First-principles data

PET-MAD-S 1.6 (machine-learned potential) run on Ba2CuO2Cl [R-3m] finished: mean atomic volume = 25.1 Å3/atom [lab value: volume 24.99 Å³/atom (diffraction)]
DFT-r2SCAN run on LuF3 [P-3m1] finished: crystal density = 6.971 g cm⁻³, mean distance to the closest neighbouring atom = 2.207 Å, length of lattice vector a = 3.866 Å, lattice constant c = 4.268 Å, minimum nearest-neighbour distance for Lu = 2.134 Å [lab value: LuF3 (Pnma): density 8.3 g/cm³]
DFT (LDA) run on triclinic Ag1 Al1 As1 Au1 S4 [P1] finished: theoretical band-gap energy = 1.21 eV
BEEF-vdW run on trigonal Cs1 La1 Mo2 O8 [P3̄m1] finished: mean atomic volume = 24.2 Å3/atom
DFT-r2SCAN run on alpha-quartz SiO₂, at p = 1.5 GPa finished: mean atomic volume = 12.2 Å3/atom [lab value: SiO2 (P3221) at ambient pressure: volume 12.55 Å³/atom (diffraction)]
DFT-r2SCAN run on tetragonal Cu1 Mn1 P2 Sr1 [I4̄m2] (remark: not the ground state; doubtful) finished: elastic constant C44 = 24.23 GPa, VRH Poisson's ratio = 0.289, v_L (polycrystal) = 4.793 km/s, S-wave velocity of the polycrystalline material = 2.612 km/s, Debye temperature Θ_D from the average sound velocity = 326.2 K
DFT-HSE06 run on trigonal C5 Si4 Ti1 [P3m1] finished: theoretical lowest direct band-gap energy E_dir = 2.332 eV, hole effective mass (harmonic mean over directions) = 0.681 m0
DFT-HSE06 run on rhombohedral Cu1 S2 Sc1 [R3̄m] finished: crystal density = 3.260 g cm⁻³, mean distance to the closest neighbouring atom = 2.254 Å, length of lattice vector a = 3.806 Å, lattice constant c = 21.03 Å, mean first-shell distance ⟨R⟩ for the S site = 2.144 Å